LaYO2(CN2) (P2_1/c), (311) facet / r2SCAN+rVV10 / electron affinity at the semilocal level 1.68 eV / ionisation potential from a semi-local functional 5.29 eV
Mg4CdTe5 (310) surface (I4/m) / r2SCAN+rVV10 / electron affinity at the semilocal level 4.37 eV / ionisation potential from a semi-local functional 4.83 eV
Bi2Mn(TeO6)(SeO4)2 (0001) surface (P-31c) / r2SCAN+rVV10 / electron affinity at the semilocal level 7.29 eV / ionisation potential from a semi-local functional 9.62 eV
Mg3ZnTe4 (11-20) surface (P3m1) / r2SCAN+rVV10 / electron affinity at the semilocal level 4.49 eV / ionisation potential from a semi-local functional 5.33 eV
Ca3WO6 (tricalcium tungstate) (P2_1/c), (001) facet / DFT-r2SCAN (remark: from the mean of two faces 0.9 eV apart; about 1.6 eV less on a face of like energy) / electron affinity at the semilocal level 2.10 eV / ionisation potential from a semi-local functional 5.78 eV
Ca(SCN)2 (C2/c), (100) surface / r2SCAN+rVV10 / electron affinity at the semilocal level 3.00 eV / ionisation potential from a semi-local functional 6.78 eV
monoclinic Gd2MoO6 (42-1) surface / DFT-r2SCAN (remark: about 1.6 eV more on a face of like energy) / electron affinity at the semilocal level 3.93 eV / ionisation potential from a semi-local functional 6.34 eV
Cu2HgSiSe3S (110) surface (Cm) / r2SCAN+rVV10 (remark: about 0.4 eV more on a face of like energy; a learned potential puts a cut that couldn't be used 0.11 J/m² lower) / electron affinity at the semilocal level 4.50 eV / ionisation potential from a semi-local functional 4.88 eV
I-copper tungsten sulfide (001) surface / r2SCAN+rVV10 / electron affinity at the semilocal level 4.26 eV / ionisation potential from a semi-local functional 5.81 eV
AlGeAsO6 (Pc), (010) surface / r2SCAN+rVV10 (remark: about 0.6 eV less on a face of like energy) / electron affinity at the semilocal level 6.42 eV / ionisation potential from a semi-local functional 8.62 eV
Dy3CdO2(BH4)2Br4F (Pm), (001) surface / r2SCAN+rVV10 (remark: 4f levels left out) / electron affinity at the semilocal level 3.52 eV / ionisation potential from a semi-local functional 7.50 eV
ε-InSe (P-6m2), (0001) surface / r2SCAN+rVV10 / electron affinity at the semilocal level 4.85 eV / ionisation potential from a semi-local functional 5.50 eV; vs lab value: InSe (layered, R3m): electron affinity = 4.45 eV (few layers)
Cs2LiAlAsP (100) surface (P-1) / r2SCAN+rVV10 / electron affinity at the semilocal level 1.24 eV / ionisation potential from a semi-local functional 3.14 eV
AlTe (aluminium monotelluride) (C2/m), (20-1) facet / r2SCAN+rVV10 / electron affinity at the semilocal level 3.38 eV / ionisation potential from a semi-local functional 4.89 eV
La2Ti3O9 (31-1) surface (C2/m) / r2SCAN+rVV10 (remark: from the mean of two faces 1.8 eV apart; a learned potential puts a cut that couldn't be used 0.09 J/m² lower; the crystal distorts in a learned potential) / electron affinity at the semilocal level 3.25 eV / ionisation potential from a semi-local functional 5.74 eV
SrCa(O2)2 (100) surface (P2/c) / DFT-r2SCAN (remark: from the mean of two faces 0.4 eV apart) / electron affinity at the semilocal level 1.44 eV / ionisation potential from a semi-local functional 5.13 eV
Na2InGaGe4N8 (010) surface (P1) / r2SCAN+rVV10 / electron affinity at the semilocal level 3.23 eV / ionisation potential from a semi-local functional 5.14 eV
GeSi11C12 (11-20) surface (P31m) / r2SCAN+rVV10 / electron affinity at the semilocal level 3.18 eV / ionisation potential from a semi-local functional 5.79 eV
Cs2MgGeTe2Se2 (100) surface (C2/c) / r2SCAN+rVV10 (remark: a learned potential puts a cut that couldn't be used 0.08 J/m² lower) / electron affinity at the semilocal level 3.12 eV / ionisation potential from a semi-local functional 4.90 eV